Simulation summary

## Ni7Cd intermetallic (Fm-3m)
PBEsol results
formation energy per atom: 0.1 eV atom⁻¹

## manganese rhodium nitride (Mn2RhN) (P-6m2)
SevenNet-0 (machine-learned potential) results
atomic volume: 11 Å3/atom

## Cs2InCrBr6 (Fm-3m)
PET-OMat-S (machine-learned potential) results
remark: not the ground state
bulk modulus: 16 GPa

## Ba2SrAl2SnSe9 (P-3m1)
MACE-MPA-0 (machine-learned potential) results
formation energy per atom: -1.0 eV atom⁻¹

## LiSc2BiO6 (R3), R3 order with 75% unlike pairs
HSE06 results
calculated electronic band gap: 3.9 eV

## Na3TeF (Pm-3m), +1.5% biaxial strain in the (001) plane
HSE06 results
m_e*: 0.25 mₑ

## Ga2InBSb4 (R3m), at 2 GPa
HSE06 results
calculated electronic band gap: 0.0 eV

## yttrium chromium aluminum oxide (YCr2AlO6) (R3), R3 order with 12% unlike pairs
HSEsol results
remark: not the ground state
calculated electronic band gap: 4.1 eV

## PuNTe (P4/nmm), +1% biaxial strain in the (001) plane
SevenNet-l3i5 (machine-learned potential) results
strain energy: 3.504 meV/atom
average in-plane stress (σ_xx + σ_yy)/2 (tensile > 0): 3.290 GPa

## Pb9SnBi2 (P4/mmm)
PBEsol results
atomic volume: 30 Å3/atom

## MgSnBi2 intermetallic (I-42d)
PBEsol results
atomic volume: 37 Å3/atom

## Sr2CaBi2 intermetallic (Cmc21), +3% biaxial strain in the (001) plane
PBEsol results
longest Bi–X distance (X = first-shell neighbor): 3.641 Å
strain perpendicular to the (001) plane: -4.883 %

## sodium beryllium arsenide (NaBeAs) (P63/mmc), +2% biaxial strain in the (10-10) plane
r2SCAN results
calculated E_g^dir: 1.733 eV

## ilmenite CdSnO3 (R-3), +1% uniaxial strain along [11-20]
PBEsol results
atomic volume: 13 Å3/atom

## manganese selenide (MnSe2) (P-3m1)
rev-vdW-DF2 results
DOS within ~0.2 eV of E_F: 0.614 states/eV per atom
average band velocity magnitude at E_F: 2.802 10⁵ m/s
spin polarization around the Fermi energy: -28.29 %
largest local magnetic moment (spin contribution): 2.785 Bohr magnetons
magnetocrystalline anisotropy per atom (positive favours an easy axis over an easy plane): 0.332 meV/atom
magnetocrystalline anisotropy energy density (positive for an easy axis): 2.671 MJ/m³
experimental value: MnSe2 (pyrite, Pa-3): ordered moment 5 μB (for Mn)

## ZrPoTe (P63mc)
r2SCAN+D3(BJ) results
formation energy per atom: -0.9 eV atom⁻¹

## C7H4Cl2O (P21), +1.5% biaxial strain in the (001) plane
HSE06+D3 results
unit-cell parameter a: 3.959 Å
unit-cell edge length b: 15.12 Å
c-axis length: 6.115 Å
mass density: 1.588 g/cm^3
average nearest-neighbour interatomic distance: 1.250 Å
distance from hydrogen to the closest atom in its first coordination shell: 1.081 Å
experimental value: C7H4Cl2O (P21): a = 3.809, b = 14.889, c = 6.201 Å (single crystal, 120 K, single-crystal X-ray diffraction, on the paper's own axes)

## Zn5In2S8 (I-4m2), -0.8% uniaxial strain along [110]
HSE06 results
calculated E_g^dir: 2.671 eV
hole effective mass (harmonic mean over directions): 0.530 mₑ
strain energy: -0.349 meV/atom
axial stress under uniaxial loading (tensile positive): -0.294 GPa
experimental value: unstrained Zn5In2S8 (P3m1): band gap 2.88 eV (powder, diffuse reflectance)

## Mn2Pd3Au3 intermetallic (Pmmm)
MACE-MPA-0 (machine-learned potential) results
bulk modulus: 143 GPa

## barium oxide (BaO) (Pm-3m), on the lattice of SrO
LDA results
hole effective mass (harmonic mean over directions): 0.773 mₑ

## Mg3ZnHf4Co6 intermetallic (Pm)
PBEsol results
calculated electronic band gap: 0.0 eV

## manganese telluride (MnTe) (P63/mmc), +1% biaxial strain in the (0001) plane
LDA results
calculated electronic band gap: 0.0 eV
experimental value: unstrained MnTe (P63/mmc): band gap 1.27 eV

## ScP (P-6m2), -3% uniaxial strain along [11-20]
HSE06 results
calculated electronic band gap: 0.0 eV
experimental value: unstrained ScP (Fm-3m): band gap 1.1 eV

## L21 SnCo2Mn, +1.5% biaxial strain in the (111) plane, other dimensions held
BLYP results
DOS within ~0.2 eV of E_F: 0.325 states/eV per atom
average band velocity magnitude at E_F: 5.473 10⁵ m/s
spin polarization around the Fermi energy: 80.43 %
largest local magnetic moment (spin contribution): 3.143 Bohr magnetons
experimental value: unstrained SnCo2Mn (L2_1, Fm-3m): ordered moment 4 μB (for Mn)